GGA-PBEsol predicts that W$_2$RuC$_2$N in Amm2, #38 has a formation energy per atom of -0.09 eV per atom.
PET-OMat-S (machine-learned potential) gives SrPdAg4 in P-6m2 a B$_0$ of 69 GPa.
HSE06 hybrid DFT predicts that Pb2Cd2S3Se in R-3m has a calculated bandgap energy of 1.18 eV.
r2SCAN meta-GGA gives Pd$_3$Mg$_2$Si in R-3m, #166 a cell parameter a of 5.425 Å, a lattice parameter c of 11.27 Å, a density of 6.865 g/cm³, an average distance from each atom to its closest neighbor of 2.563 Å and an average distance d$_{avg}$ from Mg to the 16 nearest atoms of 3.059 Å.
rev-vdW-DF2 gives Nb4B2SnTe in P-6m2 a cell volume per atom of 16.5 Å^3/atom.
PET-OMat-S+D3(BJ) (machine-learned potential) gives ordered Mg$_{0.4}$Zn$_{0.6}$O in I-4m2, #119 ((001) in-plane biaxial strain of -1%) a κ$_l$,avg (300 K) of 29.51 W/mK, a κ$_{lat}$ ⊥ c at room temperature of 34.59 W/mK and a directionally averaged lattice thermal conductivity at room temperature without isotope scattering of 31.71 W/mK.
r2SCAN meta-GGA predicts that AlGaInN$_3$ in P3m1, #156 ((11-20) in-plane biaxial strain of -2%) has a strain energy E$_s$ of 12.12 meV per atom and an average in-plane stress (tensile positive) of -7.659 GPa.
GGA-PBEsol gives Zn$_4$SnSe$_5$ in Imm2, #44 ((001) in-plane biaxial strain of -0.5%) a strain energy E$_s$ of 0.198 meV per atom and an average in-plane stress (tensile positive) of -0.258 GPa.
PBEsol+SOC predicts that TaNi2Si2 in I4/mmm (at 10 GPa) has a calculated bandgap energy of 0.00 eV.
PET-MAD-S 1.6 (machine-learned potential) predicts that Zn$_4$AuZr in P6/mmm, #191 has a lowest ω$_{opt}$(Γ) (< 0 if imaginary) of 66.19 cm⁻¹.
r²SCAN+rVV10 predicts that HfMnF$_6$ in R-3, #148 (remark: doubtful: it relaxed to a cell whose proportions differ from the given one's by over 8%) has a cell volume per atom of 14.1 Å^3/atom.
r²SCANh gives AgGeP in R3m (on the lattice of AgSiP) a calculated E$_g$^dir of 1.840 eV.
r2SCAN meta-GGA predicts that PtGe in R-3m has a cell parameter a of 4.031 Å, a lattice parameter c of 15.00 Å, a density of 12.63 g/cm³ and an average distance from each atom to its closest neighbor of 2.464 Å.
r2SCAN meta-GGA gives Ca$_4$Sr$_2$P$_3$At$_3$ in C2/m, #12 a calculated bandgap energy of 2.08 eV.
Experimentally, GaCuO2 (R-3m) at ambient pressure has a volume of 11.32 Å³/atom (diffraction). GGA-PBEsol gives delafossite GaCuO$_2$ (at p = 2.5 GPa) a cell volume per atom of 10.7 Å^3/atom.
rVV10 predicts that SnB$_2$O$_3$Cl$_2$ in P31m, #157 has an electron effective mass of 0.76 m0.